Calculated properties

Task: estimate the optB88-vdW result for SrSi₂ in Pnma, orthorhombic (remark: doubtful: it includes the strain energy of another functional's geometry).
Answer: formation energy -0.41 eV atom⁻¹
As measured, SrSi2 (I41/amd) has a formation enthalpy of -120.9 kJ/mol (298 K, Knudsen effusion mass spectrometry and weight loss).

Task: estimate the SevenNet-0 (machine-learned potential) result for quartz-type GaAsO₄.
Answer: formation energy -1.51 eV atom⁻¹
When it is measured, the formation enthalpy is -240.6 kcal/mol (298 K).

Q: What does GGA-PBEsol give for NaSc₂AuO₄ in C2/m, monoclinic (remark: doubtful: it includes the strain energy of another functional's geometry)?
A: The formation energy is -2.51 eV atom⁻¹.

Task: estimate the r2SCAN meta-GGA result for Ge₂Sb₂Se₅ in Cm, monoclinic.
Answer: formation energy -0.19 eV atom⁻¹

Task: estimate the r2SCAN meta-GGA result for a sheet of WMoSe2Te2 (remark: doubtful: it includes the strain energy of another functional's geometry).
Answer: formation energy -0.40 eV atom⁻¹

Task: estimate the r2SCAN+D3(BJ) result for InGa₃S₄ in P3m1, trigonal.
Answer: formation energy -0.78 eV atom⁻¹

Task: estimate the MACE-MPA-0 (machine-learned potential) result for Pb₃Zr₂O₇ in I4/mmm, tetragonal.
Answer: formation energy -2.30 eV atom⁻¹

Q: What does GGA-PBEsol give for Al₂B₂N₃P in P3m1, trigonal?
A: The formation energy is -0.87 eV atom⁻¹.